1. AlCoFe6 (space group R-3m, No. 166): r2SCAN formation energy -0.13 eV/atom
2. Sc2Ni2Sn (space group P4/mbm): BEEF-vdW density 6.25 g/cm³, energy above competing phases -26 meV/atom, states at Fermi level 0.75 per eV per atom
3. Bi12In3MnO28 (space group P1, No. 1): r2SCAN bulk modulus 107 GPa
4. Sn7TeI12 (space group R-3): r2SCAN+rVV10 volume 40.6 Å³/atom
5. AlCOSc (space group P63mc, No. 186): HSE06 volume 11.5 Å³/atom; vs measured: AlCOSc (R-3m): volume = 11.55 Å³/atom (293 K, diffraction)
6. Zr3N4 (space group Cmcm): r2SCAN density 6.38 g/cm³, cohesive energy 6.95 eV/atom; vs measured: Zr3N4 (cubic (c-Zr3N4), I-43d): density = 7.15 g/cm³
7. MgTe3Zn2 (010) surface (space group Cc, No. 9): r2SCAN surface energy 0.33 J/m2
8. CoGa5Hf (space group P4/mmm, No. 123), interstitial hydrogen (H_i): r2SCAN binding energy of one added H atom -0.85 eV, volume that one added H atom takes up 2.6 Å³, change of the cell's net moment with one H atom added 0.00 μB
9. SiTe4Zn2 (space group I-4, No. 82), neutral zinc monovacancy (V_Zn), at the Zn-rich extreme: r2SCAN formation energy 2.01 eV
10. AsKMg (space group P4/nmm, No. 129): HSE06 calculated band gap 1.94 eV
11. MnNiO7P2 (space group C2, No. 5): HSE06 calculated band gap 4.73 eV
12. GaLa2Rh3 (space group R-3m, No. 166): r2SCAN net magnetic moment 0.00 μB/atom